First-principles data

At the r2SCAN meta-GGA level, SrHfBi<sub>2</sub>Sb<sub>4</sub> (P4/mmm, #123) (+1% biaxial strain parallel to (001)) (remark: doubtful) shows a total DOS at the Fermi energy of 0.596 states/eV per atom. According to DFT (PBEsol), WN (tungsten mononitride) (P6<sub>3</sub>/mmc, #194) has a total DOS at the Fermi energy of 0.304 states/eV per atom. According to DFT-LDA, CoAg (Cmmm) has a total DOS at the Fermi energy of 1.194 states/eV per atom, a mean carrier speed at the Fermi energy of 3.047 10⁵ m/s, a spin polarization near E<sub>F</sub> of -77.22 % and a highest spin moment of any atom of 1.813 Bohr magnetons. According to r2SCAN meta-GGA, BaRbFe4As4 (Cmmm) (no spin) has a total DOS at the Fermi energy of 0.827 states/eV per atom. At the optB88-vdW level, InGaAsSb (R3m, #160) (biaxially strained by +3% in the (10-10) plane, cell otherwise fixed) shows a total DOS at the Fermi energy of 0.132 states/eV per atom, an energy relative to the unstrained structure of 16.50 meV per atom and an average in-plane normal stress (+ tensile, − compressive) of 2.670 GPa. According to DFT (PBE), MoReTe<sub>4</sub> (P-6m2, #187) (remark: doubtful: the k-mesh, or the interpolation on it, may be too coarse) has a total DOS at the Fermi energy of 0.615 states/eV per atom and a spin polarization near E<sub>F</sub> of 36.61 %. In the lab, ZrN (Fm-3m) shows a shear modulus of 153 GPa (rock salt, average shear modulus), a Young's modulus of 340 GPa (sound velocity), a C11 of 471 GPa (rock salt) and a C12 of 88 GPa (295 K, neutron scattering). At the AM05 level, rock-salt ZrN (Fm-3m) shows a total DOS at the Fermi energy of 0.326 states/eV per atom, a mean carrier speed at the Fermi energy of 10.44 10⁵ m/s, an arithmetic mean of the Voigt and Reuss shear moduli of 162.8 GPa, a Hill-averaged Young's modulus of 406.4 GPa, an elastic stiffness c11 of 591.1 GPa and an elastic stiffness c12 of 108.3 GPa. At the DFT (PBEsol) level, MoP (molybdenum phosphide) (P6<sub>3</sub>/mmc, #194) (uniaxially strained by +1.5% along [1-100]) (remark: doubtful) shows a total DOS at the Fermi energy of 0.457 states/eV per atom. At the r2SCAN meta-GGA level, TaZrSi<sub>2</sub> (R-3m, #166) (+2% biaxial strain parallel to (0001)) shows a total DOS at the Fermi energy of 0.539 states/eV per atom, an energy relative to the unstrained structure of 6.856 meV per atom and an average in-plane normal stress (+ tensile, − compressive) of 2.900 GPa. According to DFT (PBEsol), Cu5CoSn2 (Pmm2) (at 2.5 GPa) has a total DOS at the Fermi energy of 0.541 states/eV per atom. According to DFT-LDA, LaB<sub>5</sub>C (P4mm, #99) has a total DOS at the Fermi energy of 0.203 states/eV per atom. At the r2SCAN meta-GGA level, WMn (R-3m, #166) (remark: not the ground state) shows a total DOS at the Fermi energy of 1.040 states/eV per atom, a mean carrier speed at the Fermi energy of 4.264 10⁵ m/s, a spin polarization near E<sub>F</sub> of -24.39 % and a highest spin moment of any atom of 2.802 Bohr magnetons.